DFT results

CsCl-type AuMg | PBEsol | K0 93 GPa
TaGa3 (I4/mmm), +1.2% biaxial strain in the (001) plane | PBEsol | phonon-limited in-plane resistivity ρab at 300 K 31.75 μΩ cm | phonon resistivity ρph parallel to c at T = 300 K 37.39 μΩ cm | electron-phonon coupling parameter 0.214 | 300 K electron mean free path 13.39 nm
NbTaRuC (P-6m2) | r2SCAN | DOS near EF (about ±0.2 eV) 0.585 states/eV per atom
hexagonal Na3P (P63/mmc), (0001) biaxial strain, ε = +1% | HSE06@PBE | calculated smallest direct gap 1.112 eV
rock-salt CaO | PBEsol | longitudinal wave velocity of the polycrystalline aggregate 8.067 km s⁻¹ | polycrystalline transverse sound velocity 4.839 km s⁻¹ | Debye characteristic temperature from elastic data 667.5 K; vs observed: longitudinal speed of sound = 8.211 km/s (rock salt, 298 K, Hill average of single-crystal constants, pulse ultrasonics), transverse speed of sound = 4.905 km/s (300 K, isotropic average from elastic moduli), Debye temperature = 654 K (lime, from elastic constants)
Cd3Pd2 (P-3m1) | PBEsol (remark: without LO-TO splitting) | highest-frequency Γ mode without LO–TO splitting 187 cm-1
KAs4O6Br (P6/mmm), constrained to the KAs4O6Cl lattice | LDA (remark: doubtful) | electron effective mass 0.91 m0
Pd (Fm-3m) | LDA | DOS near EF (about ±0.2 eV) 2.131 states/eV per atom | ⟨vF⟩ 3.011 10⁵ m/s | intraband plasma frequency ωp (isotropic average) 7.510 eV | direction-averaged resistivity scaling figure of merit (ρ0λ) 4.047 10⁻¹⁶ Ω m²; vs observed: plasma energy = 6.5 eV (crystalline, Drude range up to 0.16 eV, damping 0.16 eV, optical)
antifluorite K2Se, constrained to the K2S lattice | PBEsol | calculated VBM–CBM gap 2.33 eV
beta-Li3Sb | PBEsol (remark: without LO-TO splitting) | highest-frequency Γ mode without LO–TO splitting 344 cm-1
zinc-blende ZnSe (F-43m), (001) biaxial strain, ε = +2.25% | GW (G0W0 from PBE) | calculated smallest direct gap 2.174 eV; vs observed: unstrained ZnSe (cubic, F-43m): band gap = 2.8 eV
Mg2BaSb2 (P-3m1) | LDA | G_Hill 27.56 GPa | modulus of elasticity (Hill average) 68.05 GPa | single-crystal elastic constant C11 80.25 GPa | single-crystal elastic constant C12 24.89 GPa | single-crystal elastic constant C13 25.18 GPa
Ti2NbMoN4 (Cmmm) | PET-MAD-S 1.6 (machine-learned potential) | softest optical mode frequency at q = 0 (negative if unstable) -252.0 cm-1
CaMg2Sb2 (P-3m1), -1.5% biaxial strain in the (0001) plane | LDA | average volume per atom 26.6 Å3/atom; vs observed: unstrained CaMg2Sb2 (P-3m1): volume = 28.51 Å³/atom (diffraction)
zinc-blende AlAs (F-43m), -0.8% uniaxial strain along [001] | GW (G0W0 from PBE) | calculated VBM–CBM gap 1.95 eV; vs observed: unstrained AlAs (F-43m): band gap = 2.2 eV (298 K)
ordered In0.5Sc0.5N (P-4m2) | PET-OMAD-S (machine-learned potential) | G_Hill 43.14 GPa | modulus of elasticity (Hill average) 117.1 GPa | single-crystal elastic constant C11 219.2 GPa | single-crystal elastic constant C12 75.52 GPa | single-crystal elastic constant C13 116.2 GPa | single-crystal elastic constant C33 173.9 GPa
zinc-blende ZnS (F-43m), +2% uniaxial strain along [110], other dimensions held | PBE+D3 | harmonic mean of the directional hole effective masses 0.381 m0 | E_strain 3.025 meV/atom | axial stress under uniaxial loading (tensile positive) 2.466 GPa; vs observed: unstrained ZnS (zincblende, F-43m): hole mass = 0.59 m_e (300 K)
CdZnS2 (P-4m2), -2.4% biaxial strain in the (001) plane | RPBE (remark: without LO-TO splitting) | highest-frequency Γ mode without LO–TO splitting 292 cm-1
RuRh (P3m1), constrained to the RhCu lattice | PBEsol | (ρλ)_ab 4.114 10⁻¹⁶ Ω m² | c-axis resistivity–mean free path product 7.144 10⁻¹⁶ Ω m²
CsCl-type AlNi | r2SCAN | DOS near EF (about ±0.2 eV) 0.400 states/eV per atom | ⟨vF⟩ 7.225 10⁵ m/s
ScN (P63mc), constrained to the GaN lattice | PBEsol | single-crystal elastic constant C11 349.9 GPa | single-crystal elastic constant C12 316.3 GPa | single-crystal elastic constant C13 331.2 GPa | single-crystal elastic constant C33 253.9 GPa | single-crystal elastic constant C44 27.50 GPa
Pt (Fm-3m) | WC | average volume per atom 15.2 Å3/atom; vs observed: volume = 15.08 Å³/atom (diffraction)
Al2GaPSb2 (Cm) | LDA (remark: doubtful: it includes the strain energy of another functional's geometry) | ΔEf -0.24 eV per atom
Be2C (Fm-3m), at 20 GPa | PET-OMAD-S (machine-learned potential) | average volume per atom 6.1 Å3/atom; vs observed: Be2C (Fm-3m) at ambient pressure: volume = 6.77 Å³/atom (diffraction)
NaPCO (R3m) | PBEsol | softest optical mode frequency at q = 0 (negative if unstable) 47.36 cm-1 | relative permittivity εr (electronic contribution, averaged over directions) 2.997 | direction-averaged n(0) 1.731 | signed birefringence (nε − nω) 0.340
RhIr3 (P-6m2) | PBEsol | softest optical mode frequency at q = 0 (negative if unstable) 89.21 cm-1
ScLaO3 (P-6m2), at 6 GPa | GW (G0W0 from PBE) | calculated VBM–CBM gap 2.94 eV; vs observed: ScLaO3 (Pnma) at ambient pressure: band gap = 6.0 eV (onset of optical conductivity)
cubic HgF2 | PBEsol | softest optical mode frequency at q = 0 (negative if unstable) 192.8 cm-1
LaOCl (P4/nmm), at 4.5 GPa | PBEsol+D3 (remark: doubtful) | harmonic mean of the directional hole effective masses 1.380 m0
zinc-blende AlP (F-43m), (001) biaxial strain, ε = -1% | GW (G0W0 from PBE) | calculated VBM–CBM gap 2.23 eV; vs observed: unstrained AlP (zincblende, F-43m): band gap = 2.45 eV (298 K, indirect)
hcp Hf (P63/mmc) | r2SCAN (remark: doubtful) | ⟨vF⟩ 4.256 10⁵ m/s
ordered Hf0.5Zr0.5N (P4/mmm) | PBE | ΔEf -1.76 eV per atom